Simulation summary

ordered AuBr$_{0.5}$I$_{0.5}$ (space group No. 113), uniaxial strain ∥ [110]: +0.5% by HSE06+D3(BJ) (remark: doubtful: it relaxed to a cell whose proportions differ from the given one's by over 8%; without LO-TO splitting) -> highest-frequency Γ mode without LO–TO splitting 239 cm^-1
Ti2Se (space group P63/mmc) by PBEsol+DMFT -> highest long-lived on-site d-electron moment in the paramagnetic (PM) phase 0.127 μ_B, largest unscreened (instantaneous) d-shell local moment 1.630 μ_B, mass enhancement m*/m 1.215
CsNdO2 (space group R-3m), at 4 GPa by HSE06 -> magnetic moment per atom 0.75 μB/atom
V$_2$MoFe (space group No. 225) by HSEsol -> atomic volume 12.4 Å³ per atom
Nb$_6$CN$_5$ (space group No. 164) by PBEsol -> lowest optical phonon frequency at Γ (imaginary shown as negative) 89.85 cm^-1
CsAgS (space group P4/nmm) by revTPSS -> formation energy -0.59 eV/atom
CsBrCl$_2$ (space group No. 166) by PBEsol -> calculated minimum direct energy gap 2.601 eV
ZrVNi2Ge4 (space group P4mm) by r2SCAN -> ρ 7.641 g/cm3, mean nearest-neighbor separation 2.516 Å, lattice constant a 3.691 Å, c-axis lattice parameter 8.775 Å, average nearest-neighbor distance at the 12-coordinate V site 2.749 Å
ordered MgS$_{0.5}$Te$_{0.5}$ (space group No. 156), +2.25% (0001) biaxial strain by CAM-B3LYP (remark: without LO-TO splitting) -> highest-frequency Γ mode without LO–TO splitting 341 cm^-1
MgScPt (space group No. 107) by HSE06 -> formation energy -0.90 eV/atom
ordered Si$_{0.5}$Ge$_{0.5}$ (space group No. 166), (11$\bar{2}$0)-plane biaxial strain: +3%, cell clamped out of plane by r2SCAN (remark: without LO-TO splitting) -> highest-frequency Γ mode without LO–TO splitting 468 cm^-1; vs observed: Si0.5Ge0.5 (diamond-type random alloy, Fd-3m): highest zone-centre phonon 490 cm⁻¹ (film, 300 K, Raman scattering)
MgRh2B2 (space group I4/mmm) by r2SCAN+rVV10 -> formation energy -0.48 eV/atom